| Crystal | Symmetry | System | Functional | Remark | Result | experiment |
|---|---|---|---|---|---|---|
| PdNiInSb | Pmn21 | (100) surface, 3.6 Å film | DFT (r2SCAN) | - | density of states within about 0.2 eV of the Fermi level 0.642 states/eV per atom | - |
| Ga4PAs2Sb | #160 | tellurium replacing antimony, sublattice concentration 1/4 | DFT-PBEsol | doubtful | substitution energy 0.05 eV | - |
| chromic fluoride | #167 | - | vdW-DF | - | largest spin moment on one atom 2.755 μB | ordered moment = 3 μB (for Cr, 4.2 K) |
| Cu3Pt | #12 | (010) surface, 6.8 Å thin film | PET-MAD-S 1.6 (machine-learned potential) | - | surface energy 1.95 J/m2 | - |
| manganese gallium nitride | #221 | - | DFT (LDA) | - | net magnetic moment 0.52 μB/atom | - |
| rhombohedral BiFeO3 | R3c | - | DFT-PBE | - | largest spin moment on one atom 3.522 μB | ordered moment = 3.9 μB (for Fe, give or take 0.2, including the spin that spreads onto neighbouring oxygen, at 5 K, by inelastic neutron scattering, on a single crystal) |
| HfZrS2Se2 | Cm | sheet, 2 layers | r2SCAN+D3(BJ) | doubtful | electron affinity 5.21 eV | - |
| hexagonal close-packed elemental lithium | - | (0001) surface, 7.6 Å thin film | RPBE | - | surface energy 0.55 J/m2 | - |